DFT results

crystal	symmetry	case	functional	remark	result	measured
Bi1 Li2 Nb1 O6	R-3, no. 148	(11-20) in-plane biaxial strain of -3%	r²SCAN+rVV10	-	lowest optical phonon frequency at Γ (imaginary shown as negative) 67.03 cm^-1	-
hexagonal NiS	-	(0001) in-plane biaxial strain of +1%	RPBE	-	volume per atom 13.8 Å³ per atom	unstrained NiS (P63/mmc): volume = 13.71 Å³/atom (300 K, diffraction)
CdHgS2	P-4m2	-	PBE	-	volume per atom 26.4 Å³ per atom	-
H4 Li2 Pd1	I4/mmm, no. 139	(001) in-plane biaxial strain of +3%	HSE06@PBE	-	calculated VBM–CBM gap 2.46 eV	-
Co1 Fe6 Pt1	P4/mmm, no. 123	(110) in-plane biaxial strain of -3%	PBE	-	calculated VBM–CBM gap 0.00 eV	-
Al3 As1 Sb2	Cc, no. 9	-	PBEsol	doubtful	average electron effective mass 0.33 m_e	-
MoCrO6	Amm2	-	r2SCAN	-	volume per atom 14.2 Å³ per atom	-
C3 Ge2 Sn1	Imm2, no. 44	-	LDA	-	calculated VBM–CBM gap 1.34 eV	-
Br3 Cd1 Rb1	Pm-3m, no. 221	-	WC	-	calculated VBM–CBM gap 0.69 eV	-
Al8 As4 N1 Sb3	P3m1, no. 156	-	PBEsol	-	a-axis lattice constant 4.035 Å; c-axis lattice parameter 26.65 Å; D<sub>calc</sub> 3.954 g/cc; mean NN distance 2.411 Å	-
hexagonal diamond Si	-	(0001) in-plane biaxial strain of +2.4%	PBEsol	-	lattice strain Δd/d<sub>0</sub> of the (0001) planes -0.787 %	-
MoAl3	I4/mmm	-	optB88-vdW	-	volume per atom 15.4 Å³ per atom	MoAl3 (Cm): volume = 15.11 Å³/atom (diffraction)
Mn1 O2	P4<sub>2</sub>nm, no. 102	under an applied pressure of 12 GPa	r²SCAN+rVV10	-	average electron effective mass 1.18 m_e	-
C15 Laves phase TaV<sub>2</sub>	-	-	RPBE	-	volume per atom 15.5 Å³ per atom	volume = 15.29 Å³/atom (diffraction)
L12 PtAu<sub>3</sub>	-	+1% [111] uniaxial strain	EAM (force field)	-	elastic strain energy 0.792 meV per atom; uniaxial stress σ (positive in tension) 1.470 GPa	-
ordered SnS<sub>0.5</sub>Se<sub>0.5</sub>	C2/m, no. 12	-	PW91	-	volume per atom 26.8 Å³ per atom	-